First-principles data

CoAuSn4 in P4/mmm, No. 123 | r2SCAN+rVV10 | enthalpy of formation -0.01 eV atom⁻¹
LaRh2 in P63/mmc, No. 194 | MACE-MPA-0 (machine-learned potential) | enthalpy of formation -0.65 eV atom⁻¹
CaZn11 in I41/amd, No. 141 | BEEF-vdW (remark: doubtful: it includes the strain energy of another functional's geometry) | enthalpy of formation -0.13 eV atom⁻¹
Ta3W2Ru in P4/mmm | r²SCAN | enthalpy of formation -0.25 eV atom⁻¹
MgSc2Co in P4/mmm, No. 123 | PET-OMat-S (machine-learned potential) | enthalpy of formation -0.23 eV atom⁻¹
Mg2Cd3S2Se3 in Cm, No. 8 | r²SCAN | enthalpy of formation -1.09 eV atom⁻¹
Ba4Cu3 in C2/m, No. 12 | PET-OMat-S (machine-learned potential) | enthalpy of formation 0.03 eV atom⁻¹
SnPb7S2Se2Te4 in I4mm, No. 107 | r²SCAN (remark: doubtful: it includes the strain energy of another functional's geometry) | enthalpy of formation -0.51 eV atom⁻¹
HfTi3CN2 in P1, No. 1 | PET-OMAD-S (machine-learned potential) | enthalpy of formation -1.42 eV atom⁻¹
HgSe in Pmmn | HSE06 (remark: doubtful: it includes the strain energy of another functional's geometry) | enthalpy of formation -0.24 eV atom⁻¹ [observed: HgSe (F-43m): formation enthalpy = -46 kJ/mol (298 K, thermochemical tables)]
Mg2GaSbN4 in Pmc21, No. 26 | WC (remark: doubtful: it includes the strain energy of another functional's geometry) | enthalpy of formation -0.43 eV atom⁻¹
AuAsTe in Pnma, No. 62 | PBEsol | enthalpy of formation 0.06 eV atom⁻¹